Calculated properties

Q: What does LDA give for a 2D sheet of trigonal ordered GaTe0.5Se0.5 [P3m1] (1 monolayer)?
A: The calculated lowest direct bandgap is 1.265 eV.
When GaTe0.5Se0.5 (alloy, monoclinic, C2/m) is measured, the band gap is 1.8 eV (nanostructure, photoluminescence).

Q: What does LDA give for a sheet of In4Se3S [C2/m] (1 layer)?
A: The calculated lowest direct bandgap is 1.597 eV.

Task: estimate the PBE+D3(BJ) result for a 2D sheet of monoclinic ordered In0.25Ga0.75Se [P2_1/m] (2-layer stack).
Answer: calculated lowest direct bandgap 1.349 eV

Task: estimate the HSE06@PBE result for a sheet of CaH2O2 [P-3m1] (3 layers).
Answer: calculated lowest direct bandgap 5.344 eV

Q: What does GGA-PBEsol give for tetragonal Hg2MgS2Se [I-4m2]?
A: The calculated lowest direct bandgap is 0.264 eV.

Q: What does HSE06@PBE give for NaBiO2 [C2/c]?
A: The calculated lowest direct bandgap is 1.969 eV.

Task: estimate the LDA result for the monoclinic ordered Hf0.5Ti0.5O2(010) surface [Pc] (9.8 Å thick).
Answer: calculated lowest direct bandgap 3.692 eV

Q: What does GGA-PBEsol give for the (001) surface of cubic RbBH4 [F-43m] (7.0 Å film)?
A: The calculated lowest direct bandgap is 5.950 eV.

Q: What does r²SCAN give for trigonal potassium hexafluoroplatinate(IV) [P-3m1]?
A: The calculated lowest direct bandgap is 2.984 eV.

Q: What does HSE06@PBE give for orthorhombic ordered Ga0.6Al0.4Sb [Imm2]?
A: The calculated lowest direct bandgap is 1.137 eV.
Experimentally, Ga0.6Al0.4Sb (alloy, F-43m) has a band gap of 1.16 eV (300 K, cast ingot, p-type 8.6e17 to 2.8e18 cm-3, optical).

Q: What does HSE06@PBE give for the (001) surface of ZrGeO4 [I41/a] (7.9 Å film)?
A: The calculated lowest direct bandgap is 5.935 eV.

Task: estimate the HSE06@PBE result for the (010) surface of LiGaS2 [Pna21] (7.9 Å film).
Answer: calculated lowest direct bandgap 4.030 eV
When bulk LiGaS2 (orthorhombic Pna21) is measured, the band gap is 4.15 eV (single crystal, optical absorption).

Task: estimate the HSE06@PBE result for a 2D sheet of monoclinic ordered MoS0.5Se1.5 [P2/m] (3-layer stack).
Answer: calculated lowest direct bandgap 1.714 eV

Q: What does HSE06@PBE give for a 2D sheet of hexagonal SnSSe [P6_3mc] (4-layer stack)?
A: The calculated lowest direct bandgap is 1.484 eV.

Q: What does LDA give for a sheet of monoclinic InSe [C2/m] (1 layer)?
A: The calculated lowest direct bandgap is 1.983 eV.
Experimentally, bulk InSe (layered) has a smallest direct gap of 1.42 eV (optical).

Task: estimate the GGA-PBE result for the wurtzite gallium antimonide(11-20) surface [P6_3mc] (10.8 Å thick).
Answer: calculated lowest direct bandgap 1.136 eV
Measurements on GaSb (P63mc) find a band gap of 0.84 eV (nanostructure, monochromated valence EELS onset).

Q: What does GGA-PBE give for the trigonal ordered Sc0.5Ga0.5N(11-20) surface [P3m1] (5.1 Å thick)?
A: The calculated lowest direct bandgap is 1.431 eV.

Task: estimate the PBE0@PBE result for the trigonal GaAl2PAs2(11-20) surface [P3m1] (7.9 Å thick).
Answer: calculated lowest direct bandgap 2.771 eV

Q: What does vdW-DF give for the (11-20) surface of GaAlO3 [R3c] (7.3 Å film)?
A: The calculated lowest direct bandgap is 2.319 eV.
When GaAlO3 (alloy, R-3c) is measured, the band gap is 6.45 eV (film, XPS energy-loss onset).

Task: estimate the rev-vdW-DF2 result for a 2D sheet of monoclinic SnPt2S2Se4 [C2] (2-layer stack).
Answer: calculated lowest direct bandgap 1.141 eV

Task: estimate the HSE06@PBE result for the (111) surface of Tl2SnCl6 [Fm-3m] (11.9 Å film).
Answer: calculated lowest direct bandgap 3.917 eV

Task: estimate the LDA result for the rhombohedral ordered In0.8Al0.2P(11-20) surface [R3m] (8.2 Å thick).
Answer: calculated lowest direct bandgap 1.407 eV
Experiment gives In0.8Al0.2P (P63mc) a band gap of 1.8 eV (nanostructure, 300 K, broad cathodoluminescence peak assigned to the shell).

Q: What does GGA-PBEsol give for the (11-20) surface of MgHg2STe2 [P3m1] (6.7 Å film)?
A: The calculated lowest direct bandgap is 1.087 eV.

Q: What does GGA-PBE give for a 2D sheet of orthorhombic ordered Zr0.5Ti0.5NI [Pmm2] (2-layer stack)?
A: The calculated lowest direct bandgap is 0.364 eV.